DFT results

Within GFN1-xTB (tight binding), cubic ScGa3N4 (Pm-3m) (+1% equibiaxial strain in (110)) (remark: without LO-TO splitting) is found to have a top zone-centre optical mode of 404 cm^-1.

KNi2PBr (I4mm) was studied in GGA-PBE (remark: without LO-TO splitting), where its top zone-centre optical mode equals 355 cm^-1.

Within GGA-PBE, trigonal Ga2AlP2Sb (P3m1) (remark: without LO-TO splitting) is found to have a top zone-centre optical mode of 382 cm^-1.

Within PET-OMat-S (machine-learned potential), trigonal WMo2 (P-3m1) (+2.4% equibiaxial strain in (0001)) (remark: without LO-TO splitting) is found to have a top zone-centre optical mode of 213 cm^-1.

Within PET-OMat-S (machine-learned potential), PbSiCSn (P3m1) (remark: without LO-TO splitting) is found to have a top zone-centre optical mode of 756 cm^-1.

Within CHGNet 0.3.0 (machine-learned potential), tetragonal HfSiS (P4/nmm) (at 6 gigapascals) (remark: without LO-TO splitting) is found to have a top zone-centre optical mode of 360 cm^-1.

trigonal Li2Ga2SSe3 (P3m1) was studied in PBE+D3(BJ) (remark: without LO-TO splitting), where its top zone-centre optical mode equals 479 cm^-1.

B2 silver monofluoride was studied in GGA-PBEsol (remark: without LO-TO splitting), where its top zone-centre optical mode equals 155 cm^-1. Measurements on AgF (Fm-3m) find a zone-centre TO phonon of 176 cm⁻¹ (low temperature).

Within GGA-PBEsol, cubic zirconium orthosilicate (F-43m) (-1% equibiaxial strain in (110)) (remark: without LO-TO splitting) is found to have a top zone-centre optical mode of 1056 cm^-1. In the lab, unstrained ZrSiO4 (zircon, tetragonal, I41/amd) shows a highest zone-centre phonon of 1008 cm⁻¹ (Raman spectroscopy).

Within GGA-PBEsol, α-magnesium metal (remark: without LO-TO splitting) is found to have a top zone-centre optical mode of 259 cm^-1. Measurements on it find a highest zone-centre phonon of 7.23 THz (hcp, 290 K, Γ3+ mode, from force-constant fit to measured phonon data).

Within GGA-PBE, rhombohedral Mg5ZnO6 (R3) (remark: without LO-TO splitting) is found to have a top zone-centre optical mode of 528 cm^-1.

orthorhombic tridymite (silicon dioxide) (C2221) (+4.5% axial strain along [010] at fixed cross-section) was studied in GGA-PBEsol (remark: without LO-TO splitting), where its top zone-centre optical mode equals 1226 cm^-1. When unstrained SiO2 (rutile (stishovite), P42/mnm) is measured, the highest zone-centre phonon is 967 cm⁻¹ (Raman scattering).

orthorhombic TiF2Br2 (Cmmm) (+0.8% equibiaxial strain in (010)) was studied in PBE+D3(BJ) (remark: without LO-TO splitting), where its top zone-centre optical mode equals 393 cm^-1.

orthorhombic MnCo2Ni (Pmma) was studied in MEAM (force field) (remark: without LO-TO splitting), where its top zone-centre optical mode equals 283 cm^-1.

rhombohedral SbY3O6 (R3) was studied in SevenNet-l3i5+D3(BJ) (machine-learned potential) (remark: without LO-TO splitting), where its top zone-centre optical mode equals 578 cm^-1.

Within GGA-PBEsol, trigonal barium disilicide (remark: without LO-TO splitting) is found to have a top zone-centre optical mode of 414 cm^-1. Experimentally, BaSi2 (orthorhombic, Pnma) has a highest zone-centre phonon of 486 cm⁻¹ (film, Raman microscopy).

Within GGA-PBE, calcite-type gallium borate (R-3c) (remark: without LO-TO splitting) is found to have a top zone-centre optical mode of 1205 cm^-1.

Within r²SCAN, cubic titania (Fm-3m) (at 6 gigapascals) (remark: without LO-TO splitting) is found to have a top zone-centre optical mode of 613 cm^-1. In experiments on TiO2 (rutile, P42/mnm) at ambient pressure, the highest zone-centre phonon is 826 cm⁻¹ (Raman).

tetragonal HfSnO4 (P-4m2) was studied in r2SCAN+SOC (remark: without LO-TO splitting), where its top zone-centre optical mode equals 701 cm^-1.

orthorhombic BP2N (Pmm2) was studied in GGA-PBE (remark: without LO-TO splitting), where its top zone-centre optical mode equals 708 cm^-1.

Within PBE+D3(BJ), wurtzite ZnO (P63mc) (remark: without LO-TO splitting) is found to have a top zone-centre optical mode of 531 cm^-1. As measured, it has a highest zone-centre phonon of 551.7 cm⁻¹ (single crystal, 10 K, inelastic neutron scattering).

monoclinic Ni4GeSi3 (Pm) was studied in PET-OMat-S (machine-learned potential) (remark: without LO-TO splitting), where its top zone-centre optical mode equals 391 cm^-1.

orthorhombic GaAlPSb (Pmm2) was studied in r2SCAN+rVV10 (remark: without LO-TO splitting), where its top zone-centre optical mode equals 403 cm^-1.

Within LDA, a 2D sheet of WMoTe4 (remark: without LO-TO splitting) is found to have a top zone-centre optical mode of 292 cm^-1.

CdHgSSe (P3m1) (-1.5% uniaxial strain along [11-20]) was studied in Stillinger-Weber (force field) (remark: without LO-TO splitting), where its top zone-centre optical mode equals 360 cm^-1.

orthorhombic TiZrO4 (Cmmm) (in the HfZrO4 lattice) was studied in SevenNet-0 (machine-learned potential) (remark: without LO-TO splitting), where its top zone-centre optical mode equals 655 cm^-1. Experiment gives unstrained TiZrO4 (alloy, Pbcn) a highest zone-centre phonon of 799 cm⁻¹ (Raman spectroscopy).

A 2D sheet of copper tungsten sulfide (uniaxially strained in-plane by +4%, normal to a shortest lattice vector) was studied in PET-OMat-S (machine-learned potential) (remark: without LO-TO splitting), where its top zone-centre optical mode equals 441 cm^-1.

Within MACE-MPA-0 (machine-learned potential), monoclinic CuCd3Zn4O8 (Cm) (remark: without LO-TO splitting) is found to have a top zone-centre optical mode of 507 cm^-1.

Within SevenNet-0 (machine-learned potential), orthorhombic CoAuSi2 (Pmn21) (remark: doubtful: it relaxed to a cell whose proportions differ from the given one's by over 8%; without LO-TO splitting) is found to have a top zone-centre optical mode of 345 cm^-1.

rhombohedral antimony (R-3m) (-1.5% [1-100] uniaxial strain) was studied in SevenNet-l3i5 (machine-learned potential) (remark: without LO-TO splitting), where its top zone-centre optical mode equals 151 cm^-1. In the lab, unstrained Sb (R-3m) shows a highest zone-centre phonon of 155.8 cm⁻¹ (single crystal, 7 K, femtosecond pump-probe reflectivity).

hexagonal lithium arsenide (P6/mmm) was studied in GGA-PBE (remark: without LO-TO splitting), where its top zone-centre optical mode equals 487 cm^-1.

Within GFN1-xTB (tight binding), NiSi (Pmmn) (at 4 GPa) (remark: doubtful: it relaxed to a cell whose proportions differ from the given one's by over 8%; without LO-TO splitting) is found to have a top zone-centre optical mode of 340 cm^-1. In experiments on NiSi (Pnma), the highest zone-centre phonon is 398 cm⁻¹ (film, Raman scattering at room temperature).